DFT results

At the PET-OMat-S (machine-learned potential) level, a (110)-oriented surface of ScNiSn intermetallic (No. 216) (10.8 Å film) shows a surface energy per unit area of 1.15 J/m².
At the r²SCAN level, VPt2Pd6 intermetallic (No. 69) shows an a of 3.867 angstrom, a b lattice parameter of 11.68 angstrom and a c lattice constant of 11.72 angstrom.
According to HSE, Bi substituting for Ge (site 2 of 3) in SnGeSe2 (P3m1) (1 in 9) (remark: doubtful: it includes the strain energy of another functional's geometry) has a substitution energy of 0.37 eV.
According to r²SCAN, a (11-20)-oriented surface of Cu3Sn intermetallic (No. 194) (13.7 Å film) has a surface energy per unit area of 1.11 J/m².
According to HSE, the (11-20) surface of KUF6 (R-3) (7.7 Å film) has a net magnetic moment μ of 0.12 μB/atom.
At the r²SCAN+rVV10 level, a (100)-oriented surface of lithium iron oxide LiFeO3 (No. 52) (9.5 Å film) (remark: not the ground state) shows a valence band maximum below the vacuum level of 7.07 eV.
At the r²SCAN level, PdPt3In4 (Im-3m) shows a volumetric mass density of 13.56 g cm⁻³, a mean nearest-neighbour distance of 2.839 angstrom, an a of 6.557 angstrom, an average bond length from Pd to its 8 closest atoms of 2.839 angstrom and an average bond length from Pt to its 8 closest atoms of 2.839 angstrom.
According to r²SCAN+SOC, Al incorporated on the Zn sublattice (site 1 of 2) in Zn2Cd4STe5 (No. 1) (1 in 6) (remark: doubtful: it includes the strain energy of another functional's geometry) has a substitution energy of 1.06 eV.
At the HSE level, CsC2N5 (No. 15) (remark: doubtful: it relaxed to a cell whose proportions differ from the given one's by over 8%) shows a calculated widest band gap in the vicinity of the Fermi level of 5.922 eV and a calculated E_LUMO − E_HOMO of 5.922 eV.
At the r²SCAN+D3(BJ) level, the calcium zinc oxide Ca5ZnO6 (No. 12) shows a volume of 12.9 Å^3/atom.
According to PET-OMat-S (machine-learned potential), the barium yttrium bismuth sulfide Ba2Y2Bi2S (No. 139) has a volume of 35.6 Å^3/atom.
At the MACE-MPA-0 (machine-learned potential) level, Y3As2PO12 (No. 21) shows a volume of 22.6 Å^3/atom.
According to HSE12, a (001)-oriented surface of TiCo intermetallic (No. 63) (6.0 Å film) has a work function φ of 4.38 eV.
At the HSE level, titanium orthosilicate (TiSiO4) (No. 186) shows a calculated widest band gap in the vicinity of the Fermi level of 5.820 eV and a calculated E_LUMO − E_HOMO of 5.820 eV.
According to HISS, Zn2Ca2SrBaN4 (No. 38) has a bulk modulus K of 75 GPa.
According to r²SCAN, elpasolite CuKCs2F6 has a largest on-site spin moment of 1.227 Bohr magnetons.
At the r²SCAN+SOC level, WMoAl2 (P4mm) shows an average DOS within approximately ±0.4 eV of the Fermi level of 0.476 states/eV per atom.
At the GGA-PBEsol level, a (010)-oriented surface of yttrium iron nickel germanide Y2FeNiGe4 (No. 38) (8.2 Å film) (remark: doubtful: the cells may differ in a second way, such as a distortion that only some of them made, so their differences needn't come from the stated change) shows a surface energy per unit area of 1.41 J/m².
At the HSE level, a (10-10)-oriented surface of scandium platinum selenide Sc6PtSe2 (No. 189) (12.9 Å film) shows a work function φ of 3.30 eV.
At the r²SCAN level, a nanosheet of titanium disulfide (TiS2) (No. 186) (1 layer) shows a calculated smallest direct gap of 0.613 eV.
At the HSE level, a (010)-oriented surface of TiRh6Al5 intermetallic (No. 65) (6.3 Å film) shows a work function φ of 4.75 eV.
According to GGA-PBEsol, a neutral Ag vacancy defect in calcium yttrium silver sulfide CaYAgS3 (No. 11) (24-atom cell, from the pure elements) has a formation energy E_f of 0.67 eV.
According to r²SCAN, the CuSr2P2O8 (001) surface (No. 12) (12.6 Å film) (remark: not the ground state) has a largest on-site spin moment of 0.695 Bohr magnetons.
Measurements on undoped AgBr0.75I0.25 (alloy, Fm-3m) find a band gap of 2.45 eV (4.2 K, analysis of the indirect optical absorption edge). At the GGA-PBEsol level, a neutral Br vacancy defect (site 2 of 2) in Ag4Br3I (No. 121) (32-atom cell) shows a calculated widest band gap in the vicinity of the Fermi level of 1.698 eV and a calculated E_LUMO − E_HOMO of 0.000 eV.